Simulation summary

V5Ru3 (space group Cmmm)
functional: PET-OMat-S (machine-learned potential)
atomic volume: 13.5 A^3/atom

Al2In4N4SbP (space group Cm)
functional: vdW-DF-cx
atomic volume: 18.0 A^3/atom

Mg6Se4TeS (space group Cm)
functional: SCAN+rVV10
atomic volume: 26.4 A^3/atom

CsCl2 (space group I4/mmm)
functional: MACE-MPA-0 (machine-learned potential)
atomic volume: 42.9 A^3/atom

SnO2 (space group Pnma)
functional: DFT-r2SCAN
atomic volume: 11.7 A^3/atom
measured: SnO2 (P42/mnm): volume 11.97 Å³/atom (diffraction)

CsCl-type GdAl
functional: DFT-r2SCAN
atomic volume: 23.9 A^3/atom

Ta2CoRu3 (space group R-3m)
functional: PET-OMat-S (machine-learned potential)
atomic volume: 14.9 A^3/atom

MgBeSi2As3P (space group P1)
functional: HSE03
atomic volume: 20.5 A^3/atom

Pb4Cd2TeSe5 (space group C2)
functional: DFT-r2SCAN
atomic volume: 28.3 A^3/atom

Ti2HfIr2CoGa2 (space group P-4m2)
functional: DFT-HSE06
remark: doubtful: it relaxed to a cell whose proportions differ from the given one's by over 8%
atomic volume: 14.8 A^3/atom

ZnCd3Hg2S6 (space group P1)
functional: DFT-PBEsol
atomic volume: 23.9 A^3/atom

YScSi3Ge3 (space group C2/m)
functional: DFT-HSE06
atomic volume: 18.6 A^3/atom

Mo3Co (space group Pm-3n)
functional: DFT-r2SCAN
atomic volume: 14.5 A^3/atom

CsAuSe2S (space group C2/c)
functional: DFT-r2SCAN
atomic volume: 32.1 A^3/atom

Co3Al2Si (space group P4/mmm)
functional: DFT-r2SCAN
atomic volume: 11.0 A^3/atom

In2Ti2O7 (space group C2/m)
functional: DFT-r2SCAN
atomic volume: 13.8 A^3/atom

YPt2Cu (space group I4/mmm)
functional: r2SCAN+SOC
atomic volume: 16.9 A^3/atom

La2CoPdC (space group P4/mmm)
functional: DFT-PBEsol
atomic volume: 19.7 A^3/atom

MgHg4Se3STe (space group C2221)
functional: DFT-r2SCAN
atomic volume: 29.2 A^3/atom

Sc8In2AlGa (space group Imm2)
functional: MACE-MPA-0 (machine-learned potential)
atomic volume: 22.2 A^3/atom

RbZnAuTe2 (space group Cmme)
functional: DFT-HSE06
atomic volume: 34.4 A^3/atom

PbSnPo2 (space group R-3m)
functional: PET-MAD-S 1.6 (machine-learned potential)
atomic volume: 35.8 A^3/atom

InAlGa2P3As (space group Pm)
functional: mBEEF
atomic volume: 22.3 A^3/atom

LaRuPbSi (space group P21/m)
functional: PET-OMat-S (machine-learned potential)
atomic volume: 22.7 A^3/atom

HfZrTaSe6 (space group R3)
functional: r2SCAN+D3(BJ)
atomic volume: 24.0 A^3/atom

Zn2SiGeP3Sb (space group P1)
functional: r2SCAN+rVV10
atomic volume: 21.1 A^3/atom

Pd6Pt2In (space group Immm)
functional: HISS
atomic volume: 15.3 A^3/atom

CsYLuBr7 (space group Amm2)
functional: DFT-HSE06
atomic volume: 36.0 A^3/atom

Np2SO (space group P4/mmm)
functional: LDA+U
atomic volume: 18.5 A^3/atom

ZrAu2 (space group I4/mmm)
functional: PET-MAD-S 1.6 (machine-learned potential)
atomic volume: 18.9 A^3/atom

PdNiTe (space group Pnma)
functional: r2SCAN+rVV10
atomic volume: 16.4 A^3/atom

LaPdAs (space group P63/mmc)
functional: DFT-PBEsol
atomic volume: 21.7 A^3/atom